First-principles data

[hybrid DFT (HSE06)] Mo₂V₉ (C2/m, no. 12): N(E) within ~0.4 eV of E_F = 0.938 states/eV per atom
[DFT (r2SCAN)] SrCr2As2 (I4/mmm), neutral Cr-on-As antisite, 25-atom cell, from the pure elements (remark: not the ground state; doubtful: it includes the strain energy of another functional's geometry): formation energy E_f = 3.1 eV
[hybrid DFT (HSE06)] W₆Ta (R3̄, no. 148), (101̄0)-oriented surface, 10.3 Å film: N(E) within ~0.2 eV of E_F = 0.472 states/eV per atom
[DFT (r2SCAN)] NbGdO₄ (P2/c, no. 13): magnetic moment = 1.2 μB/atom
[MVS] AlPd₃Sr₂Si₄ (C222, no. 21), substitutional platinum on the palladium site (5-fold site), 1 in 9: N(E) within ~0.4 eV of E_F = 0.344 states/eV per atom
[TM] In₂Mg₅Sr (Immm, no. 71), (010)-oriented surface, 4.3 Å film (remark: doubtful): N(E) within ~0.2 eV of E_F = 0.722 states/eV per atom
[DFT (r2SCAN)] In8As7Sb (R3), neutral As-on-In antisite (site 1 of 4), 32-atom cell, from the pure elements: formation energy E_f = 1.3 eV
[hybrid DFT (HSE06)] CdHg7S3Te5 (P1), Bi substituting for Te (site 1 of 5), 1 in 10: calculated energy gap between occupied and unoccupied states = 0.000 eV
[hybrid DFT (HSE06)] YbBr₂ (Pbca, no. 61): lattice constant a = 7.163 Å, b lattice parameter = 14.01 Å, unit-cell parameter c = 7.389 Å, theoretical density = 5.963 g cm⁻³, mean distance to the closest neighbouring atom = 2.974 Å, shortest interatomic contact = 2.945 Å [measured: a = 7.107 Å (single crystal, 293 K, single-crystal X-ray diffraction, on the paper's own axes)]
[PET-OMat-S (machine-learned potential)] Ru₃Ta (P6₃/mmc, no. 194), neutral tantalum-on-ruthenium antisite, 24-atom cell, Ru-rich: formation energy E_f = 0.4 eV
[HSEsol] As2SSe2 (R-3m), sheet, 3 layers: calculated band gap E_g = 1.0 eV [measured: bulk As2SSe2 (amorphous): optical gap 1.94 eV]
[HSE06+D3] SiSSe (C2/m, no. 12), substitutional arsenic on the sulfur site, 10% As: lattice constant a = 11.81 Å, b lattice parameter = 5.714 Å, unit-cell parameter c = 5.642 Å, avg. dopant–NN distance (2 neighbors) = 2.347 Å, relative change in mean atomic volume = 0.966 %